{"formula": "Sc2Se2Te", "case": "2D form", "xc": "r²SCAN", "computed smallest direct gap [eV]": 1.745}
{"formula": "PbSiO3", "sg": "Pm-3m, No. 221", "xc": "GGA-PBEsol", "computed smallest direct gap [eV]": 3.039}
{"formula": "HfZrGe2O8", "sg": "Pmm2, No. 25", "case": "at 2 GPa", "xc": "HSE06@PBE", "computed smallest direct gap [eV]": 2.497}
{"formula": "Mg3CdZn2O6", "sg": "P3m1", "case": "-2% biaxial strain in the (0001) plane", "xc": "GGA-PBE", "computed smallest direct gap [eV]": 0.785}
{"formula": "CuScO2", "sg": "P63/mmc, No. 194", "case": "on the lattice of CuGaO2", "xc": "PBE0", "computed smallest direct gap [eV]": 4.193, "measured": "unstrained CuScO2 (3-layer polytype, R-3m): optical gap = 3.88 eV (powder, UV-vis absorption spectra)"}
{"formula": "BiSbSe3", "sg": "R3m, No. 160", "xc": "r2SCAN+D4", "computed smallest direct gap [eV]": 0.425}
{"formula": "wurtzite AlN", "case": "+1% uniaxial strain along [1-100], other dimensions held", "xc": "HSE06@PBE", "computed smallest direct gap [eV]": 5.414, "measured": "unstrained AlN (P63mc): band gap = 6.19 eV (7 K)"}
{"formula": "SrCd2F6", "sg": "P-3m1, No. 164", "xc": "HSE06@PBE", "computed smallest direct gap [eV]": 6.212}
{"formula": "Pb2ZrSnO6", "sg": "I4/m, No. 87", "xc": "HSE06@PBE", "computed smallest direct gap [eV]": 3.492}
{"formula": "α-Si3N4", "xc": "AM05", "computed smallest direct gap [eV]": 4.565, "measured": "optical gap = 5.6 eV (powder, diffuse reflectance edge)"}
{"formula": "B1 RbCl", "xc": "GW (G₀W₀@PBE)", "computed smallest direct gap [eV]": 7.675, "measured": "band gap = 8.3 eV"}
{"formula": "ScAlN2", "sg": "P3m1, No. 156", "xc": "SCAN", "computed smallest direct gap [eV]": 3.672}
{"formula": "Ge5HfN8", "sg": "Pm, No. 6", "xc": "r2SCAN0", "computed smallest direct gap [eV]": 3.914}
{"formula": "In2Al4NP5", "sg": "Cm, No. 8", "case": "+1.5% uniaxial strain along [100]", "xc": "HSE", "computed smallest direct gap [eV]": 0.578}
{"formula": "α-CaF2", "xc": "HSE06@PBE", "computed smallest direct gap [eV]": 9.820, "measured": "smallest direct gap = 11.7 eV (fluorite, single crystal, Γ15-Γ1 interband transition, above exciton peak, reflection spectra)"}
{"formula": "InGaN2", "sg": "P3m1, No. 156", "case": "on the lattice of InAlN2", "xc": "PBE0", "computed smallest direct gap [eV]": 2.277, "measured": "In0.5Ga0.5N (alloy, wurtzite, P63mc): band gap = 1.75 eV (film, 295 K, optical absorption)"}